Calculations on an IrCoSi2(0 0 1) slab [No. 4] (d_slab = 4.6 Å) with DFT-PBE yield a surface formation energy of 1.46 J/m2. Calculations on a (1 1 0)-oriented surface of SrB6 (strontium boride) [No. 221] (d_slab = 8.9 Å) with DFT-r2SCAN yield a calculated band gap Eg of 0.00 eV. When bulk SrB6 (cubic hexaboride, Pm-3m) is measured, the band gap is 1.15 eV (single crystal, ARPES). With DFT-PBEsol, we obtain for ordered In0.8Ga0.2P [No. 44] an isotropic aggregate VP of 4.997 km/s, an isotropic aggregate VS of 2.745 km/s and a θD from elastic constants of 315.0 K. With HSE06@PBE, we obtain for BaSrBiNbO6 [No. 82] a calculated band gap Eg of 3.51 eV.